Calculated properties

HfNb3P4 (Pm-3m) by r2SCAN-L => volume per atom 16.7 A^3/atom
Zr2Ta2CoIrSi4 (C222, no. 21) by DFT (PBEsol) => magnetization M 0.10 μB/atom
La2Se2Po (C2/m) by optB86b-vdW => theoretical band gap 1.54 eV
BeAl2Se4 (I-4, no. 82) by DFT (PBEsol) => low-frequency dielectric constant 8.8
InMnO3 (P63/mmc), at 3 GPa by PBEsol+DMFT => largest paramagnetic-state d-shell local moment at long times 3.859 μB, maximum equal-time d-shell moment 3.946 μB
La2O2S (lanthanum oxysulfide) (I4/mmm, no. 139) by PET-OMAD-S (machine-learned potential) => volume per atom 18.8 A^3/atom [experiment: La2O2S (P-3m1): volume = 19.70 Å³/atom (diffraction)]
GaN (gallium nitride) (R3m, no. 160), +1.6% biaxial strain parallel to (0001), zero out-of-plane strain by DFT (r2SCAN) => lowest optical phonon frequency at Γ (imaginary shown as negative) 90.91 cm-1, ⟨ε_∞⟩ 5.639, directionally averaged long-wavelength refractive index 2.375 [experiment: unstrained GaN (P63mc): refractive index = 2.5 (298 K); unstrained GaN (wurtzite, P63mc): electronic permittivity = 5.2 (averaged over three Cartesian directions)]
Ba2AuO2I (R-3m, no. 166) by optPBE-vdW => theoretical min. direct gap 2.353 eV
CaLaAuCu (P3m1), on the lattice of CaLaIrCu by DFT (PBEsol) => room-temperature resistivity 55.4 μΩ·cm
CrWCl6 (R-3, no. 148) by hybrid DFT (HSE06) (remark: not the ground state; doubtful) => theoretical band gap 0.65 eV
Mg4PdAl (I422, no. 97) by DFT (r2SCAN) => (ρλ)_c 15.56 10⁻¹⁶ Ω m²
ZrPdAg (P4/nmm, no. 129) by MACE-MPA-0 (machine-learned potential) => bulk modulus 107 GPa
FrCsAg2Te2 (P-3m1, no. 164) by LDA+SOC (remark: doubtful: the gap is so narrow that the bands may be crossed or inverted) => theoretical band gap 0.10 eV
SiO2 (silica) (Pnma, no. 62) by DFT (PBEsol) => lowest optical phonon frequency at Γ (imaginary shown as negative) 95.83 cm-1, ⟨ε_∞⟩ 3.291, directionally averaged long-wavelength refractive index 1.814 [experiment: SiO2 (amorphous): electronic permittivity = 2.25, refractive index = 1.46 (glass)]
TaVTi4Ga2 (I4/mmm, no. 139), (001) biaxial strain, ε = +1% by DFT (PBEsol) => electronic density of states near the Fermi level (within about 0.2 eV) 1.256 states/eV per atom, spin polarisation of the electronic states near the Fermi level -12.31 %, maximum spin magnetic moment on a single atom 0.883 μB, strain energy 0.741 meV atom⁻¹, mean biaxial stress (tension positive) 0.861 GPa
LiBiTi2O6 (P4mm, no. 99) by DFT (r2SCAN) (remark: doubtful: two programs disagree under PBEsol) => cell length c 4.521 Å